O_i in yttrium scandate (No. 73) was studied in r2SCAN with HSE06 band edges (remark: further charges may be stable), where its (0/-2) transition level above the valence band equals 2.11 eV and its (0/-2) transition level below the conduction band equals 3.50 eV.
Within r2SCAN with HSE06 band edges, Cl_O in normal spinel magnesium orthotitanate (No. 227) (remark: further charges may be stable) is found to have a (+1/0) donor level above the valence band of 4.11 eV and a (+1/0) donor level below the conduction band of 2.19 eV.
Within r2SCAN with HSE06 band edges, N_Al in InAl7N8 (No. 8) (site 4b at 0.34 0.25 0.18) (remark: further charges may be stable) is found to have a (-1/-2) double acceptor level above the valence band of 4.00 eV and a (-1/-2) double acceptor level below the conduction band of 0.53 eV.
A (103)-oriented surface of ScCu2Si2 (No. 139) (top layer Cu, then Si) was studied in r2SCAN, where its shift of the outer Cu atoms toward the vacuum, relative to the slab midplane equals -0.29 Å.
A (110)-oriented surface of BiMg2O2(PO4) (No. 63) (top layer MgO, then 2 O, from the bulk band edges) was studied in HSE06, where its ionisation energy equals 7.39 eV.
Copper diffusing interstitially in wurtz-stannite Cu2MgSiSe4 (ion charge: 1, path: the easiest) was studied in r2SCAN on a learned potential's paths, where its migration barrier equals 0.22 eV.
Within r2SCAN+rVV10, dilute-limit Cu incorporation in 3R-niobium diselenide (remark: it replaces Nb) is found to have a solution energy at the solubility limit of 1.73 eV, a misfit volume ΔV of -2.6 Å³ per solute atom and a μ_solute of -0.3 μ_B.
The (11-21) surface of YbZn2As2 (P-3m1) (ending in Zn over As) was studied in r2SCAN, where its work function equals 4.62 eV.
Within HSE06, a (010)-oriented surface of Ba3SrRu2O9 (No. 15) (top layer half a layer of Ba2Sr2, then O, from the bulk band edges) is found to have an EA of 1.11 eV.
Within r2SCAN, a (0001)-oriented surface of LuIr3B2 (No. 191) (top layer half a layer of Ir, then LuB2) is found to have a work function of 4.39 eV.
Within r2SCAN, the (103) surface of CuAg5 (P4/mmm) (ending in CuAg5 over CuAg5) is found to have a mean in-plane tensile surface stress of 1.2 N/m.
Within r2SCAN+rVV10 with HSE06 band edges, Er on Y's site in YMgAlSe4 (Imma) (in the growth that favours it most) is found to have an E_form at the VBM (q = 0) of 0.01 eV.
In_Cd in Mg2CdZnS4 (No. 121) (in the growth that favours it most) was studied in r2SCAN with HSE06 band edges (remark: further charges may be stable), where its formation energy for EF in the middle of the band gap equals -0.25 eV.
H_i in barium tetratitanate (No. 59) was studied in DD-RSH-CAM, where its spectral width of the emission at T = 300 K (h⁺ capture, initial q = 0) equals 0.79 eV.
A (001)-oriented surface of NaBC6H3F5 (No. 4) (top layer F, then F and C, from the bulk band edges) was studied in HSE06, where its ionisation energy equals 7.47 eV.
Within r2SCAN with HSE06 band edges, interstitial Au in B-Ta2O5 (C2/c) (remark: further charges may be stable) is found to have an E_ZPL (electron capture, initial charge +3) of 2.69 eV, a lattice relaxation energy for electron capture by the +3 charge state of 1.27 eV, an avg. phonon energy (e⁻ capture at q = +3) of 63 meV, a lower limit of the Huang-Rhys parameter for electron capture at q = +3 of 20.2, a classical electron capture barrier for charge state +3 of 0.40 eV and a PL band maximum ħω_max for radiative capture of a CBM electron in charge state +3 of 1.42 eV.
Within r2SCAN with HSE06 band edges, Fe on Ca's site in Ba3CaSi2 (Ibam) (in the growth that favours it most) (remark: further charges may be stable) is found to have an E_form at the VBM (q = +3) of 2.00 eV, an E_form at the VBM (q = +2) of 1.83 eV and an E_form at the VBM (q = +1) of 2.03 eV.
Within r2SCAN with HSE06 band edges, O_i in yttrium oxytelluride (No. 139) (in the growth that favours it most) (remark: further charges may be stable) is found to have an E_form at the VBM (q = 0) of 1.32 eV and an E_form at the VBM (q = -2) of 3.19 eV.
Within r2SCAN+rVV10, a (001)-oriented surface of C6H8Li2O4 (No. 2) (top layer H, then H and 2 H, from the bulk band edges) is found to have an ionisation energy of 6.09 eV.
Within r2SCAN, a (011)-oriented surface of RuP2O7 (No. 2) (top layer half a layer of O, then P, half a layer of O and 2 O) is found to have a shift of the outer O atoms toward the vacuum, relative to the slab midplane of -0.51 Å.
Within r2SCAN, a (0001)-oriented surface of YNb3S6 (No. 193) (top layer half a layer of Y, then 3 S) is found to have a shift of the outer Y atoms toward the vacuum, relative to the slab midplane of -0.33 Å.
The (100) surface of Tm2Cu2In (P4/mbm) (ending in Tm over Cu) was studied in r2SCAN, where its surface energy γ equals 1.47 J/m².
A (10-11)-oriented surface of Fe6Si (No. 166) (top layer Fe, then Fe, Fe, Fe and Si) was studied in r2SCAN, where its work function equals 3.96 eV.
Within r2SCAN, the (110) surface of SrCeI4 (C2/c) (ending in SrI over I) is found to have a shift of the outer I atoms toward the vacuum, relative to the slab midplane of 0.06 Å and a shift of the outer Sr atoms toward the vacuum, relative to the slab midplane of -0.61 Å.
Within r2SCAN, a (0001)-oriented surface of CaIn2 (No. 194) (top layer Ca, then In) is found to have a work function of 2.29 eV.
V_Si–H_i in zincblende SiGe (No. 216) (an ordered alloy) was studied in HSE06, where its Eb for V_Si^{×} + H_i^{•} -> (V_Si-H_i)^{•} (positive means attraction) equals 1.62 eV, its Eb for V_Si′ + H_i^{•} -> (V_Si-H_i)^{×} (positive means attraction) equals 1.89 eV, its Eb for V_Si^{×} + H_i′ -> (V_Si-H_i)′ (positive means attraction) equals 2.07 eV, its Eb for V_Si′ + H_i′ -> (V_Si-H_i)′′ (positive means attraction) equals 1.59 eV and its Eb for V_Si′′ + H_i′ -> (V_Si-H_i)′′′ (positive means attraction) equals 1.37 eV.
Within r2SCAN+U, the random-alloy phase of (V0.375In0.625)2O3 (No. 15) is found to have a formation energy of -2.10 eV per atom.
V_Ca in Ca3Ge4 (No. 176) (site 2a at 0 0 0.25) was studied in r2SCAN with HSE06 band edges, where its (0/-1) acceptor level above the valence band equals 0.02 eV, its (0/-1) acceptor level below the conduction band equals 0.68 eV, its (-1/-2) double acceptor level above the valence band equals 0.06 eV and its (-1/-2) double acceptor level below the conduction band equals 0.64 eV.
A (001)-oriented surface of MnSnSb (No. 69) (top layer half a layer of Sn, then Sb) was studied in r2SCAN, where its surface energy γ equals 0.50 J/m².
Within HSE06, a (10-1)-oriented surface of cobalt pyroborate (No. 2) (top layer O, then Co, from the bulk band edges) is found to have an EA of 2.07 eV.
Within r2SCAN, BaSF (No. 12) is found to have a V/N of 22.8 Å³/atom. In experiments on it, the volume is 22.68 Å³/atom (293 K, diffraction).
F_O in Sb4O4(SO4)(OH)2 (No. 29) (site 4a at 0.12 0.49 0.59) was studied in r2SCAN with HSE06 band edges (remark: further charges may be stable), where its (+1/-1) transition level above the valence band equals 3.04 eV and its (+1/-1) transition level below the conduction band equals 1.61 eV.